Simulation summary

| Compound | Space group | experiment | Functional | Result |
|---|---|---|---|---|
| CsCu(BF4)2 | No. 148 | - | r2SCAN shifted to the HSE06 gap | long-wavelength index of refraction 1.39; ε_inf 1.94; index of refraction at 589 nm 1.40; double refraction at long wavelengths 0.001; Δn(589 nm) 0.001; Abbe number 100 |
| Ra3SrSn2O6 | No. 164 | - | r2SCAN shifted to the HSE06 gap | long-wavelength index of refraction 2.10; ε_inf 4.40; index of refraction at 589 nm 2.22; double refraction at long wavelengths 0.066; Δn(589 nm) 0.150; Abbe number 8.6 |
| BaCrPuN4 | P-1 | - | r2SCAN shifted to the HSE06 gap | long-wavelength index of refraction 2.70; ε_inf 7.30; index of refraction at 589 nm 3.14; double refraction at long wavelengths 0.472; Δn(589 nm) 0.896; threshold energy for direct absorption of 1 per micrometer 1.98 eV |
| BaSrZrS4 | No. 107 | - | r2SCAN+rVV10 shifted to the HSE06 gap | long-wavelength index of refraction 2.53; ε_inf 6.42; index of refraction at 589 nm 2.83; double refraction at long wavelengths 0.026; Δn(589 nm) 0.027; threshold energy for direct absorption of 1 per micrometer 1.70 eV |
| LiCdInF6 | No. 102 | - | r2SCAN shifted to the HSE06 gap | long-wavelength index of refraction 1.48; ε_inf 2.20; index of refraction at 589 nm 1.49; double refraction at long wavelengths 0.026; Δn(589 nm) 0.026; Abbe number 75 |
| VO2 | Imm2 | VO2 (P21/c): refractive index = 2.51 (at 630 nm), electronic permittivity = 12 (295 K, infrared micro-transmission) | r2SCAN+U shifted to the HSE06 gap | long-wavelength index of refraction 2.96; ε_inf 8.74; index of refraction at 589 nm 4.32; double refraction at long wavelengths 0.806; Δn(589 nm) 2.524; threshold energy for direct absorption of 1 per micrometer 1.73 eV |
| NaAu(IO3)4 | P1 | - | r2SCAN shifted to the HSE06 gap | long-wavelength index of refraction 2.06; ε_inf 4.24; index of refraction at 589 nm 2.13; double refraction at long wavelengths 0.203; Δn(589 nm) 0.235; Abbe number 19 |
| MnC6O2N6H8 | No. 12 | - | r2SCAN+rVV10 shifted to the HSE06 gap | long-wavelength index of refraction 1.62; ε_inf 2.64; index of refraction at 589 nm 1.65; double refraction at long wavelengths 0.386; Δn(589 nm) 0.411; Abbe number 45 |